Computed values

* tetragonal RbClF (space group I4/mmm, #139), with the lattice vectors of CsClF: TPSS calculated smallest direct gap 3.182 eV
* wurtzite ZnO, biaxially strained by +1.6% in the (10-10) plane, cell otherwise fixed: DFT (LDA) calculated smallest direct gap 0.730 eV [expt.: unstrained ZnO (P63mc): band gap 3.4 eV (298 K)]
* monoclinic Mg2CdI6 (space group C2/m, #12): vdW-DF3-opt1 calculated smallest direct gap 2.586 eV
* monoclinic HfSnPt2Se8 (space group P2/m, #10), ε_[100] = -1.2%, uniaxial: HSE06+D3(BJ) calculated smallest direct gap 0.973 eV, energy relative to the unstrained cell 1.014 meV/atom, uniaxial stress, positive in tension -1.241 GPa
* Li6S2Se (space group I4/mmm), -0.75% biaxial strain in the (001) plane: hybrid DFT (HSE06) calculated smallest direct gap 4.403 eV
* InAl3As3Sb (space group P3m1): DFT (LDA) calculated smallest direct gap 0.413 eV
* tetragonal CsAuC2 (space group P4/mmm, #123): QSGW calculated smallest direct gap 4.523 eV
* beta-HgS (space group F-43m), +2% biaxial strain in the (001) plane: LDA+SOC (remark: doubtful: the gap is so narrow that the bands may be crossed or inverted) calculated smallest direct gap 0.045 eV [expt.: HgS (F-43m): optical gap 0.54 eV (film, absorption edge from transmission and reflection)]
* In3PAs2 (space group Imm2): rMS-RPBEl (remark: doubtful: the gap is so narrow that the bands may be crossed or inverted) calculated smallest direct gap 0.045 eV [expt.: In3PAs2 (alloy, F-43m): band gap 0.7 eV (0 K, transmission edge and photoluminescence)]
* orthorhombic KAgCu2Br4 (space group I222, #23): DFT-PBEsol calculated smallest direct gap 2.292 eV
* rhombohedral Rb3YBr6 (space group R-3, #148): DSH calculated smallest direct gap 7.679 eV
* Mg2CdZn3Se6 (space group P3m1): DFT-PBEsol calculated smallest direct gap 1.213 eV
* rhombohedral SrNiF6 (space group R-3m, #166), -3% biaxial strain parallel to (11-20): hybrid DFT (HSE06) calculated smallest direct gap 3.776 eV
* rhombohedral AuInS2 (space group R-3m, #166): hybrid DFT (HSE06) calculated smallest direct gap 2.078 eV
* rhombohedral LaAlO3: SG4 calculated smallest direct gap 3.941 eV [expt.: band gap 5.6 eV (single crystal, optical measurement)]
* orthorhombic InSbSe3 (space group Cmc2_1, #36), ε_[100] = -3%, uniaxial: evGW@r2SCAN calculated smallest direct gap 1.637 eV [expt.: unstrained InSbSe3 (Pnma): band gap 0.92 eV (optical measurement)]
* rhombohedral MgInAlO4 (space group R3m, #160), +3% [0001] uniaxial strain, lateral dimensions fixed: DFT (LDA) calculated smallest direct gap 2.600 eV
* cubic BAs: DSH calculated smallest direct gap 4.205 eV [expt.: smallest direct gap 4.12 eV (298 K, ellipsometry)]
* wolframite-type MgWO4 (space group P2/c, #13): HSEsol calculated smallest direct gap 4.863 eV [expt.: optical gap 4.17 eV (at an unstated temperature, by ultraviolet–visible spectroscopy, on a sample made by solid-state reaction)]
* cubic SnSe2 (space group Fd-3m, #227): HISS+SOC calculated smallest direct gap 1.238 eV [expt.: SnSe2 (phase not stated): smallest direct gap 1.97 eV (single crystal, 77 K, allowed direct transitions, n-type, optical absorption)]
* cubic Cs2LiAlCl6 (space group Fm-3m, #225), +0.75% biaxial strain parallel to (111): DFT (r2SCAN) calculated smallest direct gap 4.661 eV
* tetragonal Li3PSe4 (space group I-42m, #121): PBE0 calculated smallest direct gap 3.753 eV
* SnSi4 (space group C2/m), on the lattice of GeSi4: hybrid DFT (HSE06) calculated smallest direct gap 0.788 eV
* wurtzite CdSe, at a pressure of 8 GPa: HSE06@PBE calculated smallest direct gap 1.686 eV [expt.: CdSe (hexagonal, P63mc) at ambient pressure: band gap 1.8 eV]
* triclinic IBr3 (space group P-1, #2), at a pressure of 2 GPa: DFT (LDA) calculated smallest direct gap 0.561 eV
* tetragonal TiSi2C3 (space group I-4m2, #119), ε_[001] = +0.75%, uniaxial: hybrid DFT (HSE06) calculated smallest direct gap 1.699 eV
* BTe (space group R-3m): HSE06+D3(BJ) calculated smallest direct gap 3.317 eV
* CO2 (space group R-3m), at 3 GPa: TASK calculated smallest direct gap 9.339 eV
* tetragonal MgZnGeS4 (space group I-4, #82), with the lattice vectors of CdZnGeS4: DD-RSH-CAM calculated smallest direct gap 4.121 eV
* MgSnF6 (space group Fm-3m), at 4 GPa: DFT (LDA) calculated smallest direct gap 5.211 eV
* Ga2TeSe (space group R3m), +3% biaxial strain in the (0001) plane: TASK calculated smallest direct gap 1.112 eV [expt.: GaTe0.5Se0.5 (alloy, monoclinic, C2/m): band gap 1.8 eV (nanostructure, photoluminescence)]
* trigonal S (space group P3_221, #154), under +2.4% shear between [1-100] and [11-20]: HSE06+D3 calculated smallest direct gap 3.639 eV, energy relative to the unstrained cell 0.138 meV/atom, shear stress 0.082 GPa